First-principles data

Li5PSe (P4/mmm); PBEsol (remark: doubtful); hole mass (harmonic mean over directions): 0.449 m_e
CdHgMg5S7 (R3m); r2SCAN (remark: without LO-TO splitting); top optical phonon: 414 cm⁻¹
CdMgSe$_7$Zn$_5$ (#8); evGW0@r2SCAN; calculated smallest direct gap: 2.543 eV
HfIn$_6$Sc$_4$Ti (#139); r2SCAN; lowest optical phonon at the zone centre (negative if imaginary): 67.32 cm⁻¹
Cd2SSe (I-42d); r2SCAN+rVV10; volume: 26.7 Å³ per atom
Ca$_2$Cl$_6$InNa (#146); HSE06; calculated band gap: 4.49 eV
Cd3SnSe4 (I-42m), +2% uniaxial strain along [100]; r2SCAN; energy relative to the unstrained cell: 0.655 meV/atom; uniaxial stress, positive in tension: 0.352 GPa
Heusler Co$_2$FeSi, -2.4% uniaxial deformation along [001]; PBEsol; density of states within about 0.2 eV of the Fermi level: 1.172 states/eV per atom; mean Fermi velocity: 2.172 10⁵ m/s; spin polarisation near the Fermi level: -67.90 %; largest spin moment on one atom: 2.701 μB; energy relative to the unstrained cell: 3.116 meV/atom; uniaxial stress, positive in tension: -3.338 GPa [experimental value: unstrained Co2FeSi (L2_1 full Heusler, Fm-3m): ordered moment = 2.6 μB (for Fe, 300 K, XMCD at L2)]